{"compound": "InBaBO3F2", "space_group": "P-62c", "method": "DFT (PBEsol)", "computed smallest direct gap [eV]": 4.156}
{"compound": "lanthanum lutetium aluminum selenide La2LuAl3Se9", "space_group": "Cmmm", "system": "at a pressure of 6 GPa", "method": "r2SCAN meta-GGA", "volume [Å³/atom]": 22.1}
{"compound": "B4 MgSe", "system": "sheared by +5.4% between the [0001] and [11-20] axes", "method": "PBEsol+D3", "mean electron effective mass [m_e]": 0.19}
{"compound": "Mn", "space_group": "I4/mmm", "method": "DFT (PBE)", "volume [Å³/atom]": 11.5, "experimental value": "Mn (I-43m): volume = 12.20 Å³/atom (diffraction)"}